crystal	symmetry	case	functional	remark	result	observed
B2 GdMg	-	-	PBE	-	crystal density 5.34 g/cm3; energy above the lowest-energy combination of other phases -27 meV/atom; cohesion energy 2.69 eV atom⁻¹; density of states at the Fermi level 1.18 per eV per atom	density 5.442 g/cm³ (CsCl type, powder, 302 K, X-ray diffraction)
Ge4Rh4U3	Immm	temperature: 1600	PET-OMat, by classical dynamics	-	mean linear thermal expansion coefficient from 300 to 1600 K by molecular dynamics with a universal interatomic potential 15.9 ppm/°C	-
LiLuO2	P21/m	-	HSE06	-	formation energy per atom -2.96 eV atom⁻¹	-
C2CeNi	Amm2	-	r²SCAN	-	crystal density 7.02 g/cm3; energy above the lowest-energy combination of other phases -47 meV/atom; cohesion energy 6.30 eV atom⁻¹; density of states at the Fermi level 0.45 per eV per atom	-
HoAgSe2	P3m1	permittivity: PBEsol	an optimally tuned hybrid with PBEsol's permittivity	4f levels left out	calculated energy gap 3.03 eV	-
RbRa3Co4O12	Pmm2	-	r2SCAN+U	-	mass loss as O2 in the first decomposition step 1.3 %	-
O31V12	Pm	-	r2SCAN+U	-	average volume per atom 12.9 Å^3/atom	-
CrI6La2O	P21/m	-	r2SCAN+U	-	average volume per atom 49.4 Å^3/atom	-
Eu2ISb	R-3m	-	r2SCAN+rVV10	-	crystal density 6.35 g/cm3; energy above the lowest-energy combination of other phases 3 meV/atom; cohesion energy 3.78 eV atom⁻¹; density of states at the Fermi level 0.21 per eV per atom	-
B2CaRu3	P6/mmm	-	r²SCAN	-	formation energy per atom -0.29 eV atom⁻¹	-
BF4Rb	I41/amd	-	r²SCAN	-	centre of gravity of the occupied Rb p-orbital PDOS -6.12 eV; energy gap from the top of the Rb p band up to the bottom of the F p band 0.70 eV	-
ZnZr2N2Cl4	R-3m	-	HSE06	-	calculated energy gap 2.83 eV	-
MnO	P-6m2	-	r2SCAN+U	-	calculated energy gap 2.10 eV	MnO (Fm-3m): band gap 3.6 eV (298 K)
AlBO3	C2/c	-	r²SCAN	-	average volume per atom 8.0 Å^3/atom	AlBO3 (R-3c): volume 7.91 Å³/atom (diffraction)
MnI2·2H2O	Pmm2	-	r2SCAN+rVV10	-	crystal density 3.81 g/cm3; energy above the lowest-energy combination of other phases 56 meV/atom; cohesion energy 3.31 eV atom⁻¹	-
As2BaGeMg4	P4/mmm	-	Slack's formula on r2SCAN+rVV10's elastic constants	-	κL (Slack, 300 K) 2.9 W/mK	-
BaNiO3	P63mc	-	PBE	-	crystal density 5.92 g/cm3; energy above the lowest-energy combination of other phases -102 meV/atom; cohesion energy 4.89 eV atom⁻¹	-
LuNaO2	I41/amd	-	HSE06	-	calculated smallest direct band-gap energy Eg,dir 5.72 eV	-
Cs2Na2Se4Sn	Ibam	-	PBE	-	crystal density 3.74 g/cm3; energy above the lowest-energy combination of other phases -23 meV/atom; cohesion energy 2.93 eV atom⁻¹	-
Ta2O3Cl4	C2/m	-	r2SCAN+rVV10	-	formation energy per atom -2.32 eV atom⁻¹	-
Mn3NiS6	C2/m	-	r²SCAN	-	average volume per atom 17.2 Å^3/atom	-
Co5HPd4	I4/mmm	-	r²SCAN	-	net spin moment 1.08 Bohr magnetons per atom	-
LiS2Sb	R-3m	-	rev-vdW-DF2	-	formation energy per atom -0.73 eV atom⁻¹	-
Na3Sr2TaO6	C2/m	-	HSE06	-	formation energy per atom -2.48 eV atom⁻¹	-